NiSbSe (P213): calculated and measured properties

### Lattice constant a
| source | value | notes |
|---|---|---|
| measured | 6.09 Å | - |
| measured | 6.087 Å | diffraction |
| PBEsol | 6.028 Å | calculated |

### Volume
| source | value | notes |
|---|---|---|
| measured | 18.79 Å³/atom | diffraction |
| PBE | 19.22 Å³/atom | calculated |
| r2SCAN+rVV10 | 18.66 Å³/atom | calculated |
| r²SCAN | 18.93 Å³/atom | calculated |
| MACE-MPA-0 (machine-learned potential) | 18.9 Å³/atom | calculated |
| PBEsol | 18.25 Å³/atom | calculated |